BaPdAgBiSb (No. 129), superlattice, 1/1 stacking; PET-MAD-S 1.6 (machine-learned potential); volume 26.7 Å3/atom
VCoGe2 (No. 129); PBEsol; volume 13.2 Å3/atom
Mg4RhNiAuAg (No. 160), superlattice, 1/1 stacking; PBEsol; volume 15.7 Å3/atom
CsKV2N4 (No. 216); SevenNet-0 (machine-learned potential); volume 18.1 Å3/atom
HfVTe4 (P-3m1), 1 + 1 superlattice; LDA; volume 24.8 Å3/atom
TaTi (No. 47), superlattice, 1/1 stacking; EAM (force field); volume 17.7 Å3/atom
alpha-zirconium monosilicide (No. 62); PBEsol; volume 17.3 Å3/atom; vs experimental value: volume = 17.41 Å³/atom (diffraction)
V2Ru4ZnSi (P4/nmm), 2 + 2 superlattice; r2SCAN; volume 13.1 Å3/atom
NbVC2 (No. 47), superlattice, 3/3 stacking; PBEsol; volume 9.9 Å3/atom
CaZnBiH (No. 156); PBEsol; volume 20.0 Å3/atom
CrTi2HfC4 (Cm); PBEsol; volume 10.0 Å3/atom
Ni3Li (No. 221); MACE-MPA-0 (machine-learned potential); volume 11.0 Å3/atom
Sr3Pb3Sn2O2 (No. 166), superlattice, 1/1 stacking; SevenNet-0 (machine-learned potential); volume 27.1 Å3/atom
Mn2FeGe (No. 216); PBEsol (remark: doubtful); volume 11.2 Å3/atom
cubic perovskite strontium metasilicate; r2SCAN; volume 9.8 Å3/atom; vs experimental value: SrSiO3 (C2/c): volume = 14.92 Å³/atom (293 K, diffraction)
Rb2Zn2AsP (No. 187), superlattice, 1/1 stacking; r2SCAN; volume 27.1 Å3/atom
Ru2SiGe (No. 166), superlattice, 2/2 stacking; r2SCAN; volume 13.0 Å3/atom
Cu2TlInSe4 (No. 82), superlattice, 1/1 stacking; r2SCAN; volume 25.2 Å3/atom
Mg2SnGeO6 (No. 12), superlattice, 1/1 stacking; LDA; volume 9.7 Å3/atom
SiSn (No. 216); MACE-MPA-0 (machine-learned potential); volume 27.3 Å3/atom
RbGdSeS (No. 10); MACE-MPA-0 (machine-learned potential); volume 30.4 Å3/atom
La2Au2AlInGa4 (No. 25), superlattice, 1/1 stacking; PBEsol; volume 20.8 Å3/atom
AlGaSe3 (No. 25), superlattice, 2/2 stacking; r2SCAN; volume 25.3 Å3/atom
La2Ni2SnSiN2 (No. 11), superlattice, 2/2 stacking; r2SCAN+rVV10; volume 16.6 Å3/atom
NiPdAl (No. 125), superlattice, 2/2 stacking; HSE06; volume 13.5 Å3/atom
Th2CuAgP2O2 (No. 115); r2SCAN; volume 16.6 Å3/atom
zirconium digermanide (No. 63); PBEsol; volume 17.7 Å3/atom; vs experimental value: volume = 17.78 Å³/atom (diffraction)
InAl2NAsP (No. 6), superlattice, 1/1 stacking; PBEsol; volume 19.3 Å3/atom
Ta3Ag (No. 123); PBEsol; volume 17.5 Å3/atom
Ti2Si (No. 129); PET-MAD-S 1.6 (machine-learned potential); volume 15.7 Å3/atom
Mg2TiVIr2Zn2 (No. 115), superlattice, 1/1 stacking; HSE06; volume 14.7 Å3/atom
ScRh2NiC (No. 123); r2SCAN; volume 12.9 Å3/atom